SnGe2Si3N8 (Pm), +2% uniaxial strain along [001] / DFT-PBE (remark: without LO-TO splitting) / top zone-centre optical mode 1002 cm-1
FeAgK2F6 (Fm-3m) / DFT-PBEsol (remark: not the ground state) / calculated E_gap 0.55 eV
SnNbBa2O6 (P4/mmm) / SevenNet-0 (machine-learned potential) / volume 14.8 Å³/atom
WTaC (P3m1) / PET-OMat-S (machine-learned potential) / elastic modulus C44 113.5 GPa / Hill-averaged Poisson ratio 0.297 / vL (polycrystal) 5.280 km s⁻¹ / polycrystalline transverse sound velocity 2.837 km s⁻¹ / θD from the mean sound velocity 398.2 K
CoPt3Ge2Si2 (P4mm) / DFT-PBEsol / E_form -0.45 eV/atom
Tl6SiGeF14 (Cmmm), +2.4% biaxial strain in the (100) plane / DFT-r2SCAN / average electron effective mass 0.50 m₀
Ru2TaTi (P2/m) / r2SCAN+rVV10 / DOS within ~0.2 eV of EF 0.747 states/eV per atom / average vF 5.231 10⁵ m/s
CuPtCo (P3m1) / PET-OMat-S (machine-learned potential) / volume 13.1 Å³/atom
ZnFeTe2 (P-4m2) / MACE-MPA-0 (machine-learned potential) / bulk modulus B0 47 GPa
SnLi2N2 (P-3m1), +3.38% shear strain between [0001] and [1-100] / DFT-PBEsol (remark: without LO-TO splitting) / top zone-centre optical mode 578 cm-1
SnOS (P2_13), +2% uniaxial strain along [110] / DFT-PBE / strain energy Es 0.727 meV per atom / uniaxial tensile stress (negative in compression) 0.668 GPa
Zn2Ta (Fd-3m) / DFT-r2SCAN / min. optical phonon freq. at Γ (imag. as negative) 105.3 cm-1
InMn6GeC2 (P4/mmm) / DFT-PBE / ρ_calc 7.800 g cm⁻³ / mean nearest-neighbour (NN) spacing 2.080 Å / cell parameter a 3.841 Å / c-axis length 7.808 Å / mean distance between the indium site and the 12 closest atoms 2.818 Å
paraelectric TaLiO3, +3% biaxial strain in the (0001) plane / DFT-PBEsol / directionally averaged hole effective mass (harmonic mean) 1.904 m₀ / mean in-plane stress σ∥ (positive = tensile) 7.366 GPa
Zn2Hg2CdTe5 (Imm2), +0.75% uniaxial strain along [100] / DFT-PBEsol / cell parameter a 4.503 Å / unit-cell edge length b 4.473 Å / c-axis length 31.55 Å / ρ_calc 6.700 g cm⁻³ / mean nearest-neighbour (NN) spacing 2.727 Å / smallest first-neighbour distance of zinc 2.655 Å
GaLiGe (P6_3mc), +1% biaxial strain in the (0001) plane / DFT-PBEsol / cell parameter a 4.238 Å / c-axis length 6.745 Å / ρ_calc 4.726 g cm⁻³ / mean nearest-neighbour (NN) spacing 2.627 Å / smallest first-neighbour distance of gallium 2.562 Å / first-shell Ga bond distance (max.) 2.792 Å [experiment: unstrained GaLiGe (hexagonal, P63mc): a = 4.17, c = 6.78 Å (X-ray diffraction), density 4.84 g/cm³ (from lattice constants)]
NiAs-type PdSb / MACE-MPA-0 (machine-learned potential) (remark: without LO-TO splitting) / top zone-centre optical mode 187 cm-1
GeMoP2F4 (Amm2) / PET-MAD-S 1.6+D3(BJ) (machine-learned potential) / volume 20.8 Å³/atom
HfBa2O4 (I4/mmm), -3% uniaxial strain along [001] / PET-OMat-S (machine-learned potential) / volume 16.8 Å³/atom
Hg4Te3Se (P-43m), -0.8% uniaxial strain along [110] / PET-OMAD-S (machine-learned potential) / volume 33.1 Å³/atom
Ag2ClBr (R-3m), +1.5% biaxial strain in the (0001) plane / GFN1-xTB (tight binding) / volume 23.4 Å³/atom
La3Ge7 (Cmmm) / PBE+D3(BJ) / DOS within ~0.2 eV of EF 0.496 states/eV per atom
CaBaH4 (Pmn2_1) / DFT-PBEsol / ρ_calc 3.470 g cm⁻³ / mean nearest-neighbour (NN) spacing 2.379 Å / cell parameter a 3.845 Å / unit-cell edge length b 6.335 Å / mean distance between the barium site and the 9 closest atoms 2.653 Å
cassiterite (SnO2), +1.5% uniaxial strain along [001] / rigid-ion Morse (force field) / strain energy Es 2.881 meV per atom / uniaxial tensile stress (negative in compression) 5.110 GPa
GaInHgTe4 (Ama2) / DFT-PBEsol / ρ_calc 6.468 g cm⁻³ / mean nearest-neighbour (NN) spacing 2.699 Å / cell parameter a 8.630 Å / unit-cell edge length b 8.621 Å / c-axis length 12.36 Å
ZnCdTe2 (I-42d) / DFT-r2SCAN / elastic modulus C33 59.92 GPa / elastic modulus C44 26.43 GPa / Hill-averaged Poisson ratio 0.312 / vL (polycrystal) 3.523 km s⁻¹ / polycrystalline transverse sound velocity 1.840 km s⁻¹ / θD from the mean sound velocity 194.2 K
Zn3HgSe4 (Cm) / MACE-MPA-0 (machine-learned potential) / min. optical phonon freq. at Γ (imag. as negative) 27.04 cm-1
MoW2O9 (Cmmm), -0.8% biaxial strain in the (100) plane / MACE-MPA-0 (machine-learned potential) / volume 15.4 Å³/atom
rhombohedral Bi / DFT-PBE / volume 36.8 Å³/atom [experiment: volume 35.38 Å³/atom (diffraction)]
Ti3SiO8 (Cmmm) / DFT-r2SCAN (remark: doubtful: it includes the strain energy of another functional's geometry) / E_form -3.18 eV/atom
HfGe3O8 (Immm) / DFT-PBE / E_form -1.98 eV/atom
GaScN2 (P4/mmm) / HSEsol / calculated Eg (direct) 1.462 eV